- cadmium monoantimonide (Pbca, #61), (001) surface, thickness t = 13.1 Å: GGA-PBE γ_surf 0.2 J m-2
- TaMnB4 (R3m), neutral Ta-on-Mn antisite, under +1% of biaxial strain in the (0001) plane, 24-atom cell, from the pure elements: GGA-PBEsol energy of formation -0.1 eV
- CoPtRhCuAl8 (Cmmm, #65): GGA-PBE (remark: doubtful: the cell and its end members may not have kept one structure) mixing enthalpy with respect to Cmmm CoRh2CuAl8 and Cmmm CoPt2CuAl8 2.976 meV atom⁻¹
- PbSnTe2 (P4/mmm), (110) surface, 9.5 Å film: r²SCAN ⟨dNN⟩ 3.115 Å, distance between the top and bottom atomic planes of the slab 6.430 Å, closest atom–atom distance 3.026 Å
- elpasolite caesium silver indium chloride, Se_Cl defect, with 16.7% selenium: GGA-PBE ⟨dNN⟩ (dopant site, 2-fold coordination) 2.619 Å
- GaTa4Se8 (F-43m), (001) surface, 15.5 Å film: GGA-PBEsol WF 4.6 eV
- GaAl5As6 (Pmm2, #25): RPBE mean atomic volume 24 Å^3/atom
- HfSnSe3Te (P3m1, #156), Cl_Se defect (site 1 of 3), with 16.7% chlorine: rev-vdW-DF2 DOS near EF (about ±0.4 eV) 0.277 states/eV per atom
- molybdenum tetraboride (Immm, #71): PET-OMAD-S (machine-learned potential) mean atomic volume 8 Å^3/atom
- ordered Hf0.5Zr0.5S1.25Se0.75 (Cm, #8): PET-OMAD-S+D3(BJ) (machine-learned potential) E_form -1.6 eV per atom
- CsTlF3 (Fm-3m, #225): GGA-PBE length of lattice vector a 9.750 Å, calculated density 5.650 g/cm³, ⟨dNN⟩ 2.505 Å, average nearest-neighbor distance around Cs (CN = 12) 3.455 Å; vs measured: a = 9.545 Å (synchrotron powder XRD)
- ordered Sn0.5Si0.25Ge0.25O2 (Immm, #71): GGA-PBE electron effective mass m* 0.18 m_e